| compound | symmetry | case | experimental value | theory | remark | highest zone-center phonon [cm-1] |
|---|---|---|---|---|---|---|
| Re$_3$Ta$_5$ | P4/mmm, No. 123 | - | - | HSE06 hybrid DFT | without LO-TO splitting | 224 |
| CaAgF4 | I4/mcm | - | - | SevenNet-l3i5 (machine-learned potential) | without LO-TO splitting | 389 |
| CuAlF4 | P-43m | - | - | SevenNet-l3i5 (machine-learned potential) | without LO-TO splitting | 697 |
| Cd$_2$SnFe$_3$ | P4/mmm, No. 123 | - | - | DFT-LDA | doubtful: it relaxed to a cell whose proportions differ from the given one's by over 8%; without LO-TO splitting | 232 |
| HgMg$_3$N$_2$O | P4/mmm, No. 123 | - | - | CHGNet 0.3.0 (machine-learned potential) | without LO-TO splitting | 564 |
| LaHI2 | R3m | - | - | MACE-MPA-0+D3(BJ) (machine-learned potential) | without LO-TO splitting | 828 |
| ordered Mg$_{0.5}$Zn$_{0.5}$HfPt$_2$ | R-3m, No. 166 | - | - | MACE-MPA-0 (machine-learned potential) | without LO-TO splitting | 280 |
| Hg$_3$SeTe$_2$ | I-4m2, No. 119 | at 2 GPa | - | PET-OMat-S (machine-learned potential) | without LO-TO splitting | 149 |
| Hf4N2O5 | I4cm | - | - | DFT (PBEsol) | without LO-TO splitting | 773 |
| HfHgN$_2$ | P3m1, No. 156 | - | - | vdW-DF-C09 | without LO-TO splitting | 658 |
| cyclohexasulfur (S) | - | at 1 GPa | S (R-3) at ambient pressure: highest zone-centre phonon = 471 cm⁻¹ (183 K, Raman) | r2SCAN+D3(BJ) | without LO-TO splitting | 474 |
| Al$_9$CoRuTa | R3, No. 146 | - | - | PET-OMat-S (machine-learned potential) | without LO-TO splitting | 402 |